## rhombohedral Li16TaNbP8O (R3), +1.5% biaxial strain in the (0001) plane, other dimensions held
PBEsol results
calculated smallest direct gap: 1.854 eV

## BiSb3S6, sheet
PW91 results
calculated smallest direct gap: 1.353 eV

## ZrS2, sheet, +1.2% uniaxial strain in its plane, at right angles to a shortest lattice vector
HSE06@PBE results
calculated smallest direct gap: 2.781 eV

## Ba3SrZr2O8 (Amm2), -1.5% uniaxial strain along [001]
mBJ results
calculated smallest direct gap: 4.046 eV

## monoclinic Ge4SSe2Te (Pm), -2% uniaxial strain along [100]
LDA results
calculated smallest direct gap: 0.580 eV

## hexagonal CsMgCl3 (P63/mmc), -4.5% biaxial strain in the (0001) plane, other dimensions held
optB88-vdW results
calculated smallest direct gap: 5.643 eV
measured: unstrained CsMgCl3 (P63/mmc): band gap 8.5 eV

## silver(I) iodide-IV
LDA results
calculated smallest direct gap: 0.995 eV
measured: AgI (P63mc): band gap 2.8 eV

## monoclinic CaGe2SiS5 (Cm)
PBE results
calculated smallest direct gap: 1.175 eV

## cubic cadmium(II) fluoride, -1.5% uniaxial strain along [110]
HSE06@PBE results
calculated smallest direct gap: 5.592 eV
measured: unstrained CdF2 (Fm-3m): smallest direct gap 8.7 eV

## monoclinic WMoO6 (tungsten molybdenum oxide) (Pc), +3.6% shear strain between [001] and [010]
HSE06@PBE results
calculated smallest direct gap: 3.348 eV

## fluorite thorium oxide, +2% biaxial strain in the (001) plane, other dimensions held
PBEsol results
calculated smallest direct gap: 4.407 eV
measured: unstrained ThO2 (fluorite (cubic), Fm-3m): band gap 5.4 eV (single crystal, spectroscopic ellipsometry)

## Hf2GeSiO8 (C2/m)
HSE06@PBE results
calculated smallest direct gap: 3.560 eV

## SnBiSbTe4, two-dimensional (2D) nanosheet, +3% biaxial strain in its plane
r²SCAN results
calculated smallest direct gap: 0.932 eV

## ZrO2 (Pca21), -0.5% biaxial strain in the (001) plane
PBE results
calculated smallest direct gap: 3.880 eV
measured: unstrained ZrO2 (monoclinic, P21/c): smallest direct gap 5.3 eV (electron energy loss spectroscopy)

## monoclinic Ge2STe (Cm)
TPSS results
calculated smallest direct gap: 0.795 eV

## rhombohedral CsAuC2N2 (R-3)
SCAN results
calculated smallest direct gap: 3.930 eV